Calculated properties

Within r2SCAN meta-GGA, tetragonal Al2CFe4 (space group I4_1/amd, #141) (remark: the magnetic order is undecided) is found to have a magnetic moment of 0.28 Bohr magnetons per atom. tetragonal BCu2GaO4 (space group I-4, #82) was studied in HSEsol, where its magnetic moment equals 0.00 Bohr magnetons per atom. Within r2SCANh, chalcopyrite CuBSe2 (space group I-42d) is found to have a magnetic moment of 0.00 Bohr magnetons per atom. Experimentally, As4U3 (I-43d) has a net moment of 0.793 μB/atom (at 4 K, from the magnetisation, on a single crystal). Th3P4-type As4U3 was studied in r2SCAN+rVV10, where its magnetic moment equals 0.86 Bohr magnetons per atom. Within r2SCAN meta-GGA, tetragonal Gd3MgRu2 (space group P4/mmm, #123) is found to have a magnetic moment of 3.60 Bohr magnetons per atom. Within r2SCAN meta-GGA, monoclinic BS3Zr3 (space group P2_1/m, #11) is found to have a magnetic moment of 0.00 Bohr magnetons per atom. Within r2SCAN meta-GGA, Fe6SnSi (space group P4/mmm) is found to have a magnetic moment of 1.89 Bohr magnetons per atom. Within r2SCAN+D4, monoclinic AgBi5Nb4O18 (space group Cm, #8) is found to have a magnetic moment of 0.00 Bohr magnetons per atom. Within HSE06+D3, Ge2Sb2Te4S (space group P-3m1) is found to have a magnetic moment of 0.00 Bohr magnetons per atom. Within r2SCAN meta-GGA, trigonal Ga2Mg2S2Se3 (space group P-3m1, #164) is found to have a magnetic moment of 0.00 Bohr magnetons per atom. Within r2SCAN meta-GGA, rhombohedral Al2SZr4 (space group R-3m, #166) is found to have a magnetic moment of 0.00 Bohr magnetons per atom. Within r2SCAN+rVV10, orthorhombic As2GeSc5 (space group Pnma, #62) (remark: the magnetic order is undecided) is found to have a magnetic moment of 0.10 Bohr magnetons per atom. Within r2SCAN meta-GGA, hexagonal AlMg14Sn (space group P-6m2, #187) is found to have a magnetic moment of 0.00 Bohr magnetons per atom. Within r2SCAN meta-GGA, tetragonal GaMnPt5 (space group P4/mmm, #123) is found to have a magnetic moment of 0.61 Bohr magnetons per atom. monoclinic CuGaHg2S4 (space group Cm, #8) was studied in HSE06 hybrid DFT, where its magnetic moment equals 0.00 Bohr magnetons per atom. Within r2SCAN meta-GGA, RhPt7 (space group Fm-3m) is found to have a magnetic moment of 0.42 Bohr magnetons per atom.